At the B3LYP level, KInS2 (C2/c, #15) (at the r2SCAN+rVV10 geometry) shows a computed band gap of 3.52 eV.
At the mBJ level, K3SmAs2S8 (C2/c, #15) (at the r2SCAN+rVV10 geometry) (remark: 4f levels left out) shows a computed band gap of 2.74 eV. As measured, it has a band gap of 2.2 eV (UV/vis/NIR spectroscopy).
According to HSE, CoP2 (P21/c, #14) has a computed band gap of 0.57 eV. In the lab, CoP2 (P21/c) shows a band gap of 0.34 eV (powder, temperature dependence of resistivity).
At the CAM-B3LYP level, antifluorite K2Se (Fm-3m) (on the r2SCAN+rVV10 structure) shows a computed band gap of 5.64 eV.
According to r2SCANh, Rb3Ta2AsS11 (Cc, #9) (at the r2SCAN+rVV10 geometry) has a computed band gap of 2.73 eV. Measurements on Rb3Ta2AsS11 (Cc) find an optical gap of 2.21 eV (powder, electronic absorption spectroscopy).
At the BLYP level, BaSnS2 (P21/c, #14) (remark: it relaxed far from the starting structure) shows a computed band gap of 1.63 eV. In experiments on it, the band gap is 2.4 eV (monoclinic).
According to DD-r2SCANH with spin-orbit coupling, orthorhombic LaRhO3 (at the r2SCAN geometry) has a computed band gap of 1.74 eV. When it is measured, the band gap is 1.35 eV.
According to CAM-B3LYP, InSb2S4Cl (C2/m) (on the r2SCAN+rVV10 structure) has a computed band gap of 4.72 eV. When InSb2S4Cl (C2/m) is measured, the band gap is 1.8 eV (UV-vis diffuse reflectance).
At the revPBE level, BaNd2ZnO5 (I4/mcm, #140) (remark: 4f levels left out) shows a computed band gap of 3.15 eV.
According to PBE0, wurtz-stannite Cu2CdSiS4 (at the r2SCAN geometry) has a computed band gap of 3.02 eV. In experiments on it, the band gap is 2.45 eV (orthorhombic).
According to r2SCANh, cubic VO has a computed band gap of 2.89 eV.
At the vdW-DF-cx level, CsGeI3 (R3m, #160) shows a computed band gap of 0.60 eV. In experiments on CsGeI3 (R3m), the band gap is 1.6 eV.
At the HLE17 level, sillenite Bi12GeO20 (at the r2SCAN geometry) shows a computed band gap of 3.33 eV. Experiment gives Bi12GeO20 (I23) an optical gap of 3.0 eV (approximate absorption edge).
At the r2SCAN0 level, KAg2SbS3 (P-1, #2) (at the r2SCAN geometry) shows a computed band gap of 3.47 eV.
According to HSE, Nd2Te3 (Pnma, #62) (at the r2SCAN+rVV10 geometry) (remark: 4f levels left out) has a computed band gap of 0.32 eV. Experimentally, Nd2Te3 (Th3P4 type, I-43d) has a band gap of 0.6 eV.
According to HSE, CsBiGeS4 (P21/c) has a computed band gap of 2.95 eV. Experiment gives CsBiGeS4 (monoclinic) a band gap of 2.28 eV.
At the an optimally tuned hybrid with spin-orbit coupling level, In2BP3O12 (P63/m, #176) (at the r2SCAN geometry) shows a computed band gap of 7.97 eV.
According to rVV10, LiBO2 (P21/c) has a computed band gap of 5.38 eV. When it is measured, the optical gap is 7.56 eV (vacuum-UV transmission cutoff).
According to HSE, Li2ZnSnSe4 (Pc) has a computed band gap of 2.62 eV. Experiment gives it a band gap of 2.0 eV (powder, diffuse reflectance).
At the HSEsol level, Ba3ThSe7 (Imm2, #44) shows a computed band gap of 1.74 eV.
According to r2SCANh, Na2SO3 (P-3, #147) has a computed band gap of 6.26 eV.
At the G0W0@HSE06 level, tetragonal MgF2 (at the r2SCAN geometry) shows a computed band gap of 13.10 eV. When MgF2 (P42/mnm) is measured, the band gap is 12.4 eV (reflectance).
At the B3LYP level, Sr3Cr2O8 (R-3m, #166) shows a computed band gap of 2.49 eV.
At the PBE0 level, α-Li2IrO3 (C2/m, #12) shows a computed band gap of 2.34 eV. As measured, it has a band gap of 0.34 eV (optical conductivity onset).
According to HSE, Bi3O4Cl (C2/c, #15) (at the r2SCAN geometry) has a computed band gap of 3.61 eV. As measured, it has an optical gap of 2.79 eV (at an unstated temperature, on a powder).
According to BEEF-vdW, t-Na3PS4 has a computed band gap of 2.39 eV. As measured, Na3PS4 (P-421c) has a band gap of 4.05 eV (powder, UV-vis diffuse reflectance).
At the HSE level, Ag2CrO4 (Pnma, #62) shows a computed band gap of 2.93 eV. Experiment gives Ag2CrO4 (Pnma) a band gap of 1.75 eV (powder).
According to HSEsol, almandine (Fe3Al2Si3O12) has a computed band gap of 3.69 eV.
At the r2SCAN+D3 level, HfGeO4 (I41/a) shows a computed band gap of 5.04 eV.
According to HISS, stephanite (Ag5SbS4) (at the r2SCAN geometry) has a computed band gap of 2.03 eV. In the lab, it shows a band gap of 1.62 eV (stephanite, powder, diffuse reflectance spectroscopy).
According to CAM-B3LYP, chalcopyrite CuAlS2 (I-42d, #122) (at the r2SCAN geometry) has a computed band gap of 6.11 eV. Experiment gives it a band gap of 3.45 eV.
At the r2SCAN0 level, cubanite (CuFe2S3) (Pnma, #62) shows a computed band gap of 2.86 eV.